{"formula": "HfTi4N5", "sg": "Immm", "xc": "PBE+SOC", "calculated bandgap energy [eV]": 0.00}
{"formula": "titania", "sg": "P4_2/nmc", "case": "under 8 GPa", "xc": "PET-MAD-S 1.6 (machine-learned potential)", "cell volume per atom [A^3/atom]": 9.4, "measured": "TiO2 (P42/mnm) at ambient pressure: volume 10.40 Å³/atom (diffraction)"}
{"formula": "Zr2Rh4AlSb", "sg": "R-3m", "case": "-1% (0001) biaxial strain", "xc": "r2SCAN meta-GGA", "lattice strain perpendicular to the (0001) planes [%]": 1.258}
{"formula": "ScSbGa4Al2N8", "sg": "I-4m2", "xc": "PET-OMAD-S (machine-learned potential)", "formation enthalpy [eV atom⁻¹]": -0.66}